At the DFT-PBEsol level, BaIn3Bi2 (C2/m) shows a mean atomic volume of 31.3 A^3/atom.
At the DFT-r2SCAN level, tetragonal ZnIn2SnSb4 (I-42m) shows a mean atomic volume of 33.4 A^3/atom.
According to PET-OMAD-S (machine-learned potential), Cu2Al (P-3m1) has a mean atomic volume of 12.3 A^3/atom.
According to PET-OMAD-S+D3(BJ) (machine-learned potential), monoclinic Ge3C5 (Cm) has a mean atomic volume of 10.1 A^3/atom.
At the DFT-r2SCAN level, cubic La2IrPd (Fm-3m) shows a mean atomic volume of 23.7 A^3/atom.
At the DFT-HSE06 level, LiGaSTe (Cc) shows a mean atomic volume of 24.6 A^3/atom.
At the DFT-r2SCAN level, tetragonal Y3ZnGa2 (P4/mmm) shows a mean atomic volume of 22.6 A^3/atom.
According to r2SCAN+rVV10, tetragonal La4YSe5 (I4/mmm) has a mean atomic volume of 27.3 A^3/atom.
According to PET-OMAD-S (machine-learned potential), CdGeP2 (Cm) has a mean atomic volume of 22.7 A^3/atom. Experimentally, CdGeP2 (I-42d) has a volume of 22.15 Å³/atom (diffraction).
According to SevenNet-0 (machine-learned potential), Sr2Nb2O7 (C2/m) has a mean atomic volume of 18.5 A^3/atom. Experimentally, Sr2Nb2O7 (Cmc21) has a volume of 13.58 Å³/atom (diffraction).
At the DFT-PBEsol level, Ba2Cu3AgO4 (C2/m) shows a mean atomic volume of 16.7 A^3/atom.
At the PET-OMat-S (machine-learned potential) level, CsTl2NbTeSe3 (Cm) shows a mean atomic volume of 38.0 A^3/atom.